Computed values

Within DFT (LDA), Ga2 In1 O6 Sc1 [R3] is found to have a mean electron effective mass of 0.31 m_e.
A-type Sc2O3 was studied in LDA+U, where its volume equals 10.5 Å³/atom. Experimentally, Sc2O3 (Ia-3) has a volume of 11.92 Å³/atom (diffraction).
Ge1 Sc4 Te7 [P-3m1] was studied in rev-vdW-DF2, where its volume equals 29.2 Å³/atom.
Ba1 F1 Li1 Te1 [P4/nmm] was studied in SevenNet-l3i5 (machine-learned potential), where its shear modulus (Hill average) equals 16.41 GPa, its Young's modulus (Hill average) equals 42.02 GPa, its elastic constant C11 equals 63.60 GPa, its elastic constant C12 equals 14.46 GPa, its elastic constant C13 equals 23.66 GPa and its elastic constant C33 equals 39.69 GPa.
Within DFT-PBEsol, Ge1 Sn1 [R3m] (+0.8% biaxial strain in the (0001) plane) is found to have a density of states within about 0.2 eV of the Fermi level of 0.119 states/eV per atom, an energy relative to the unstrained cell of 0.992 meV/atom and a mean in-plane stress, positive in tension of 0.805 GPa.
Co1 Ni1 Rh4 S8 [F-43m] was studied in PW91, where its calculated band gap equals 0.00 eV.
Te2 Zr1 [P-3m1] (+0.75% biaxial strain in the (0001) plane) was studied in DFT (LDA), where its calculated band gap equals 0.00 eV.
Within DFT-PBEsol, Hg6SeS2Te3 [P31m] (-2.25% biaxial strain in the (10-10) plane) is found to have an energy relative to the unstrained cell of 5.413 meV/atom and a mean in-plane stress, positive in tension of -1.198 GPa.